With PBEsol+D3, we obtain for an ultrathin sheet of In3AlGa2S3Se3 [Cm] (layer count 2) a computed energy band gap of 1.21 eV.

Calculations on the Ni3In2Bi2 (110) surface [C2/m] (11.9 Å slab) with MACE-MPA-0 (machine-learned potential) yield a surface energy γ of 0.76 J/m2.

Calculations on the TaInSe2 (11-20) surface [P-6m2] (6.8 Å slab) with GGA-PBE yield a work function Φ of 4.42 eV.

With PET-OMAD-S (machine-learned potential), we obtain for the half-Heusler MgPtSb (110) surface (4.5 Å slab) a surface energy γ of 0.93 J/m2.

With GGA-PBEsol, we obtain for Ti3NbSi8 [Amm2] a mean density of states in a window of roughly ±0.4 eV centred on EF of 0.334 states/eV per atom.

Calculations on the MnSi2 (101) surface [I4/mcm] (9.0 Å slab) with GGA-PBE (remark: doubtful) yield a nearest-neighbor distance averaged over all atoms of 2.348 Å, a slab thickness between the outermost nuclei of 7.642 Å and a closest atom–atom distance of 2.232 Å.

With GGA-PBEsol, we obtain for neutral v_Ge (site 1 of 5) in Sn2Ge5Si [P3m1] ((0001) biaxial strain ε = -2.4%, 32-atom cell, relative to the pure elements) (remark: doubtful) a formation energy of 0.58 eV.

Calculations on the YB6 (111) surface [Pm-3m] (11.7 Å slab) with r²SCAN yield a surface energy γ of 1.42 J/m2.

With GGA-PBE, we obtain for the NiMoP2 (10-10) surface [P6_3/mmc] (11.6 Å slab) a work function Φ of 4.90 eV.

Calculations on rocksalt TaC with r²SCAN yield a heat of formation of -0.74 eV per atom. Measurements on it find a formation enthalpy of -35 kcal/mol (298 K).

With HSE, we obtain for cinnabar-type HgTe (+2.25% biaxial strain in the (0001) plane) a computed widest band gap in the vicinity of the Fermi level of 0.907 eV and a computed electronic gap between occupied and empty levels of 0.907 eV. In the lab, unstrained HgTe (F-43m) shows a band gap of 0 eV (a semimetal, at an unstated temperature).

Calculations on the GeSiN2O (010) surface [Cm] (9.0 Å slab) with PBE+D3(BJ) yield a computed direct band gap of 1.768 eV.

With revPBE, we obtain for the rocksalt InP (110) surface (7.7 Å slab) a work function Φ of 4.68 eV. As measured, InP (F-43m) has a work function of 4.45 eV (single crystal, (110) face, n-type surface).

With DFT-LDA, we obtain for GeSi3 [Fmm2] an average volume per atom of 21.2 Å^3/atom.

Calculations on W3Mo2 [Fmmm] with optB88-vdW yield a mean density of states in a window of roughly ±0.2 eV centred on EF of 0.549 states/eV per atom.

Calculations on neutral v_Ge in GeSiCSn [P3m1] (supercell of 36 atoms) with GGA-PBE yield an average outward breathing displacement of the defect's nearest neighbours of -0.326 Å and a largest displacement magnitude among host-lattice atoms of 0.369 Å.

Calculations on an ultrathin sheet of Bi2Sb2S3Te3 with GGA-PBE yield a computed widest band gap in the vicinity of the Fermi level of 0.938 eV and a computed electronic gap between occupied and empty levels of 0.938 eV.

With GGA-PBEsol, we obtain for the SnSi3 (010) surface [Fmm2] (H-terminated 4.8 Å slab) an EA of 3.98 eV.

Calculations on InAl3O6 [R3] with GGA-PBE yield a static dielectric constant ε0 of 12.5.

Calculations on the NaLiTi2O4 (010) surface [C2/m] (4.4 Å slab) with MACE-MPA-0 (machine-learned potential) yield a surface energy γ of 1.20 J/m2.

Calculations on the TiMoN2 (10-10) surface [P-3m1] (9.8 Å slab) with AM05 yield a mean density of states in a window of roughly ±0.2 eV centred on EF of 0.470 states/eV per atom.

Calculations on an ultrathin sheet of Sb2SeTe2 [R-3m] (layer count 3) with HSEsol (remark: doubtful) yield an ionization potential of 4.86 eV.

Calculations on spinel MgRh2O4 with B3LYP yield a computed widest band gap in the vicinity of the Fermi level of 3.440 eV and a computed electronic gap between occupied and empty levels of 3.440 eV.

Calculations on the hexagonal LaCl3 (0001) surface [P6_3/m] (6.6 Å slab) with HSE yield a computed direct band gap of 5.413 eV. Measurements on bulk LaCl3 (P63/m) find an optical gap of 6.53 eV (10 K, luminescence excitation spectrum).

Calculations on LiAgS [I4/mmm] with r²SCAN yield a reciprocal of the direction-averaged inverse hole effective mass of 1.215 m0, an elastic constant C11 of 48.17 GPa, an elastic constant C12 of 48.41 GPa, an elastic constant C13 of 16.94 GPa, an elastic constant C33 of 52.36 GPa and an elastic constant C44 of 0.04 GPa.

Calculations on Zn4Sn3GeO12 [Cm] with MACE-MPA-0 (machine-learned potential) yield a heat of formation of -1.54 eV per atom.

With DFT-LDA, we obtain for the (001) surface of IrO2 [P42/mnm] (6.3 Å film) a surface energy γ of 3.17 J/m2.

With r²SCAN, we obtain for NaGa4 [I4/mmm] a mean density of states in a window of roughly ±0.2 eV centred on EF of 0.181 states/eV per atom.

With GGA-PBE, we obtain for a neutral Cr vacancy in CrTiS4 [Cmmm] (24-atom cell) an average outward breathing displacement of the defect's nearest neighbours of 0.104 Å and a largest displacement magnitude among host-lattice atoms of 0.184 Å.

Calculations on the orthorhombic ZnSiN2 (100) surface [Pna2_1] (5.2 Å slab) with GGA-PBEsol yield a surface energy γ of 1.85 J/m2.

Calculations on NbIrGe [Pnma] with revPBE yield a mean density of states in a window of roughly ±0.4 eV centred on EF of 0.489 states/eV per atom.

With EAM (force field), we obtain for Pd2Cu3 [R-3m] a polycrystalline shear modulus in the Voigt-Reuss-Hill approximation of 37.36 GPa, a polycrystalline Young's modulus (Hill) of 103.6 GPa, an elastic constant C11 of 212.2 GPa, an elastic constant C12 of 122.6 GPa, an elastic constant C13 of 111.2 GPa and an elastic constant C33 of 252.3 GPa.